At the DFT (r2SCAN) level, ZnCdCuO3 in P4mm, tetragonal shows a DOS near EF (about ±0.4 eV) of 0.272 states/eV per atom, a spin polarisation near the Fermi level of -6.06 % and a largest single-site spin moment (m_max) of 0.282 μ_B. At the GW (G0W0 from PBE) level, ordered In0.5Al0.5N in P3m1, trigonal (+2% biaxial strain in the (0001) plane) shows a calculated energy gap of 1.72 eV. Measurements on In0.5Al0.5N (alloy, wurtzite, P63mc) find an optical gap of 2.56 eV (film, sputtered on sapphire, degenerate n-type 10^20-10^21 cm-3, Burstein-Moss shifted). At the DFT (LDA) level, Ba2TiSi2O8 in P4bm, tetragonal (-1.5% biaxial strain in the (100) plane) shows an atomic volume of 13.8 Å3/atom. In experiments on unstrained Ba2TiSi2O8 (P4bm), the volume is 14.55 Å³/atom (diffraction). According to GFN1-xTB (tight binding), ordered W0.5Mo0.5SSe in P3m1, trigonal (-1.2% biaxial strain in the (0001) plane) (remark: doubtful: it relaxed to a cell whose proportions differ from the given one's by over 8%) has an E(ε) − E(0) of 3.116 meV per atom and a half-trace of the in-plane stress tensor (compression negative) of -2.374 GPa.